- thortveitite (Sc2Si2O7) in C2/m, (110) surface, 15.2 Å film: PBE (remark: doubtful: it includes the strain energy of another functional's geometry) γ_surf 0.78 J/m^2
- fct CoPt, neutral cobalt-site vacancy (V(Co)), 32 atoms per supercell: PBEsol density of electronic states g(E) within roughly 0.4 eV on either side of the Fermi level 1.139 states/eV per atom, spin polarization P close to the Fermi level -57.56 %, max. atomic spin moment m_s 2.043 μB
- W₂MoS₄Se₂ in No. 8, 2D form, thickness of 2 layers: HSE06@PBE computed energy gap 1.86 eV
- B1 calcium selenide(110) slab, 8.3 Å thick: LDA VBM depth below vacuum 4.53 eV
- In₂AlGa₃Se₄S₂, 2D form: PBE+D3(BJ) (remark: doubtful) conduction band minimum below the vacuum level 3.92 eV
- Hf₂CN in No. 123: PBE density of electronic states g(E) within roughly 0.4 eV on either side of the Fermi level 0.212 states/eV per atom
- SiGeO₄ in No. 30: PBEsol+D3(BJ) computed energy gap 3.44 eV
- ThIr₃B₂ in No. 191, substitutional palladium on the iridium site (Pd(Ir)), sublattice concentration 1/18: r²SCAN lattice constant a 5.465 Å, unit-cell parameter c 3.239 Å, ⟨d⟩ from the doped site to its 4 NNs 2.294 Å, lattice volume change on a per-atom basis 0.161 %
- 2H-MoTe2 in P63/mmc, sheet, 3 layers: rev-vdW-DF2 computed energy gap 0.83 eV [experimental value: MoTe2 (P63/mmc): optical gap 1.19 eV (film, 1 layer, 2 K, photoluminescence)]
- GaInAlN₃(100) slab in No. 12, 7.5 Å thick: PBEsol conduction band minimum below the vacuum level 6.25 eV
- ZrTi₃N₄ in No. 12: PET-OMat-S (machine-learned potential) cell volume per atom 10.3 Å³/atom
- Ca3In2As4 in Pnnm: HSE06@PBE computed energy gap 0.82 eV